In experiments on MnPtSb (F-43m), the ordered moment is 4.02 μB (for Mn, XMCD sum rules). When MnPtSb (F-43m) is calculated with r²SCAN, the elastic modulus C12 is 101.3 GPa, the elastic modulus C44 is 45.21 GPa, the maximum site-projected spin moment is 4.117 Bohr magnetons, the Hill-averaged Poisson ratio is 0.361, the vL (polycrystal) is 4.029 km s⁻¹ and the shear sound speed (polycrystalline) is 1.879 km s⁻¹. When LaN (Fm-3m) (on the lattice of PrN) is calculated with LDA+SOC, the total density of states (TDOS) at EF is 0.304 states/eV per atom and the ⟨vF⟩ is 3.734 10⁵ m/s. We ran PET-OMat-S (machine-learned potential) on HgSbS₂ (R3̄m, No. 166) and found that its elastic modulus C11 is 75.63 GPa, its elastic modulus C12 is 42.74 GPa, its elastic modulus C13 is 38.51 GPa, its elastic modulus C33 is 64.79 GPa and its elastic modulus C44 is -2.47 GPa. We ran GGA-PBEsol on RuNiSi₄ (R3̄m, No. 166) and found that its average volume per atom is 13.9 Å³ per atom. When Ga2AlN3 (P3m1) is calculated with GLLB-SC, the effective mass of electrons is 0.23 m₀. When BeZn4Te5 (I-4m2) is calculated with PET-OMAD-S (machine-learned potential), the elastic modulus C44 is 33.33 GPa, the Hill-averaged Poisson ratio is 0.286, the vL (polycrystal) is 3.856 km s⁻¹, the shear sound speed (polycrystalline) is 2.110 km s⁻¹ and the θD from elastic constants is 234.1 K. As measured, Sb (R-3m) has a bulk modulus of 39.8 GPa. When Sb (Pm-3m) is calculated with DFT-LDA, the incompressibility is 63 GPa. When BaBi₂Cr₂O₇ (C2, No. 5) is calculated with PBE+U, the average volume per atom is 18.5 Å³ per atom. When D022 NbPd3 (I4/mmm) is calculated with GGA-PBEsol, the electronic density of states near the Fermi level (within about 0.2 eV) is 0.466 states/eV per atom, the ⟨vF⟩ is 4.596 10⁵ m/s, the ħω_p (directional average) is 4.484 eV, the ħω_p,ab is 4.831 eV, the intraband plasma frequency ωp (E ∥ c) is 3.692 eV and the direction-averaged ρλ is 13.10 10⁻¹⁶ Ω m². Experiment gives GeO2 (P42/mnm) a volume of 9.21 Å³/atom (diffraction). We ran DFT-LDA on rutile GeO₂ and found that its average volume per atom is 9.4 Å³ per atom. We ran GGA-PBEsol on ordered Ga₀.₁₂₅Al₀.₈₇₅N (Pmm2, No. 25) (+1.5% uniaxial strain along [001], other dimensions held) and found that its effective mass of electrons is 0.37 m₀. We ran SevenNet-l3i5 (machine-learned potential) on SiGe9 (Imm2) and found that its ΔHf is 0.00 eV atom⁻¹.